Computed values

Task: estimate the DFT (LDA) result for Pd3P (I-4, no. 82).
Answer: average DOS within approximately ±0.4 eV of the Fermi level 0.412 states/eV per atom

Q: What does DFT (r2SCAN) give for La2Mn3Ir3Ge4 (P2/m) (+1.5% biaxial strain in the (001) plane)?
A: The average DOS within approximately ±0.4 eV of the Fermi level is 0.540 states/eV per atom, the degree of spin polarisation around EF is -11.06 % and the max. atomic spin moment ms is 3.322 μB.

Task: estimate the DFT (r2SCAN) result for L12 MnZn3 (FM ordering).
Answer: average DOS within approximately ±0.4 eV of the Fermi level 0.454 states/eV per atom, degree of spin polarisation around EF -40.13 % and max. atomic spin moment ms 3.467 μB
In the lab, MnZn3 (α) shows an ordered moment of 2.5 μB (for Mn, neutron diffraction).

Q: What does DFT-PBE give for C14 TiFe2 (remark: doubtful)?
A: The average DOS within approximately ±0.4 eV of the Fermi level is 1.138 states/eV per atom, the degree of spin polarisation around EF is -8.33 % and the max. atomic spin moment ms is 1.664 μB.
In experiments on it, the ordered moment is 1.4 μB (for Fe, the largest, on the 6h site, at 4 K).

Task: estimate the DFT-PBEsol result for Fe3Mn6GeSi2 (P-3m1) (-0.75% biaxial strain in the (0001) plane).
Answer: average DOS within approximately ±0.4 eV of the Fermi level 0.979 states/eV per atom, degree of spin polarisation around EF 11.00 %, max. atomic spin moment ms 2.029 μB, E_strained − E_unstrained 2.177 meV atom⁻¹ and average in-plane stress (tensile positive) -4.312 GPa

Q: What does WC give for Co7PtPd6 (P4/mmm, no. 123) (at a pressure of 16 GPa)?
A: The average DOS within approximately ±0.4 eV of the Fermi level is 1.147 states/eV per atom, the degree of spin polarisation around EF is -65.07 % and the max. atomic spin moment ms is 1.821 μB.

Task: estimate the DFT (r2SCAN) result for Pt2NiAg2Cu7 (Pmm2, no. 25) (+1% isotropic strain within the (001) plane).
Answer: average DOS within approximately ±0.4 eV of the Fermi level 0.424 states/eV per atom

Q: What does DFT-PBE give for AgCuAu2Sn2 (Cmcm, no. 63) (-1.2% isotropic strain within the (001) plane)?
A: The average DOS within approximately ±0.4 eV of the Fermi level is 0.327 states/eV per atom and the average in-plane stress (tensile positive) is -1.697 GPa.

Q: What does DFT-PBEsol give for BaPbNb2O6 (I4/mmm, no. 139)?
A: The average DOS within approximately ±0.4 eV of the Fermi level is 0.297 states/eV per atom.

Task: estimate the DFT (r2SCAN) result for CoNiSi4 (R-3m, no. 166).
Answer: average DOS within approximately ±0.4 eV of the Fermi level 0.176 states/eV per atom

Q: What does DFT (r2SCAN) give for Mg3FeB8 (Cmmm, no. 65) (+1% isotropic strain within the (001) plane)?
A: The average DOS within approximately ±0.4 eV of the Fermi level is 0.269 states/eV per atom, the degree of spin polarisation around EF is -13.85 % and the max. atomic spin moment ms is 2.999 μB.

Task: estimate the DFT-PBE result for HgCr2S4 (Fd-3m) (+0.5% uniaxial strain along [001]).
Answer: average DOS within approximately ±0.4 eV of the Fermi level 0.049 states/eV per atom, degree of spin polarisation around EF 39.29 % and max. atomic spin moment ms 3.026 μB
As measured, unstrained HgCr2S4 (Fd-3m) has an ordered moment of 2.71 μB (for Cr, 4.2 K).

Q: What does PBEsol+D3(BJ) give for Na2Ga2Se3Te (P3m1, no. 156)?
A: The average DOS within approximately ±0.4 eV of the Fermi level is 0.602 states/eV per atom.

Q: What does DFT-PBE give for Ge2BiIn3Se8 (C222, no. 21)?
A: The average DOS within approximately ±0.4 eV of the Fermi level is 0.272 states/eV per atom.

Task: estimate the DFT-PBE result for NbO2 (Pbca, no. 61) (-1% isotropic strain within the (001) plane).
Answer: average DOS within approximately ±0.4 eV of the Fermi level 0.546 states/eV per atom, E_strained − E_unstrained 3.283 meV atom⁻¹ and average in-plane stress (tensile positive) -4.609 GPa

Q: What does PBE+D3(BJ) give for Sn3ReS4Se4 (P3m1, no. 156) (at a pressure of 4 GPa)?
A: The average DOS within approximately ±0.4 eV of the Fermi level is 0.381 states/eV per atom.

Task: estimate the rVV10 result for Al2NCl (P3m1, no. 156) (at a pressure of 4 GPa) (remark: doubtful).
Answer: average DOS within approximately ±0.4 eV of the Fermi level 0.153 states/eV per atom

Q: What does DFT-PBEsol give for ZrHf3Si8 (C222)?
A: The average DOS within approximately ±0.4 eV of the Fermi level is 0.316 states/eV per atom.

Q: What does DFT (r2SCAN) give for GeBiSbTe4 (C2/m, no. 12) (+1% biaxial strain in (010), no Poisson relaxation) (remark: doubtful: the average over energy may be far from the value at the Fermi level itself, and can even change the other way)?
A: The average DOS within approximately ±0.4 eV of the Fermi level is 0.410 states/eV per atom.

Task: estimate the AM05 result for La5Pb3 (P63/mcm, no. 193).
Answer: average DOS within approximately ±0.4 eV of the Fermi level 1.041 states/eV per atom

Q: What does DFT-PBE give for Ta6CN2 (P-31m) (P-31m order with 33% unlike pairs)?
A: The average DOS within approximately ±0.4 eV of the Fermi level is 0.320 states/eV per atom and the energy per atom referenced to the P312 atomic arrangement is 6.657 meV atom⁻¹.

Task: estimate the DFT-PBE result for CoZnO2 (P3m1, no. 156) (P3m1 ordered phase, 50% dissimilar pairs) (remark: doubtful).
Answer: average DOS within approximately ±0.4 eV of the Fermi level 0.378 states/eV per atom and degree of spin polarisation around EF -82.05 %

Q: What does DFT-PBE give for Rb2ScTa2O8 (P4/mmm)?
A: The average DOS within approximately ±0.4 eV of the Fermi level is 0.363 states/eV per atom.

Q: What does DFT (LDA) give for WReS4 (P21/m, no. 11) (at a pressure of 1 GPa)?
A: The average DOS within approximately ±0.4 eV of the Fermi level is 0.335 states/eV per atom.

Task: estimate the DFT-PBE result for ZrTa2C3 (Immm, no. 71).
Answer: average DOS within approximately ±0.4 eV of the Fermi level 0.291 states/eV per atom

Q: What does DFT (r2SCAN) give for Be3Ti (R-3m) (+2.4% uniaxial strain along [11-20])?
A: The average DOS within approximately ±0.4 eV of the Fermi level is 0.335 states/eV per atom, the degree of spin polarisation around EF is -0.43 % and the max. atomic spin moment ms is 0.753 μB.

Q: What does RPBE give for LiVSSe (Cm, no. 8)?
A: The average DOS within approximately ±0.4 eV of the Fermi level is 0.602 states/eV per atom and the max. atomic spin moment ms is 1.476 μB.

Q: What does vdW-DF-cx give for spinel FeCr2S4 (Fd-3m, no. 227) (at a pressure of 2 GPa)?
A: The average DOS within approximately ±0.4 eV of the Fermi level is 0.493 states/eV per atom, the degree of spin polarisation around EF is 84.81 % and the max. atomic spin moment ms is 2.999 μB.
When FeCr2S4 (Fd-3m) is measured, the ordered moment is 3.69 μB (for Fe, at 4 K, by neutron diffraction, on a powder).

Q: What does DFT-PBEsol give for Ti6CN5 (P2/m, no. 10) (+3.38% shear deformation between [010] and [100])?
A: The average DOS within approximately ±0.4 eV of the Fermi level is 0.376 states/eV per atom, the E_strained − E_unstrained is 6.950 meV atom⁻¹ and the shear stress σs is 6.956 GPa.

Q: What does DFT-PBEsol give for MnCoSb6 (C2/m, no. 12)?
A: The average DOS within approximately ±0.4 eV of the Fermi level is 0.464 states/eV per atom, the degree of spin polarisation around EF is -72.22 % and the max. atomic spin moment ms is 2.071 μB.

Q: What does PBE+D3(BJ)+U give for SrEu (Cmmm, no. 65) (+1.5% shear deformation between [010] and [001])?
A: The average DOS within approximately ±0.4 eV of the Fermi level is 1.078 states/eV per atom and the max. atomic spin moment ms is 6.837 μB.

Task: estimate the DFT-PBE result for HfPtPd2Ge2 (P2/m, no. 10) (+1.2% shear deformation between [100] and [010]).
Answer: average DOS within approximately ±0.4 eV of the Fermi level 0.558 states/eV per atom, E_strained − E_unstrained 0.278 meV atom⁻¹ and shear stress σs 0.446 GPa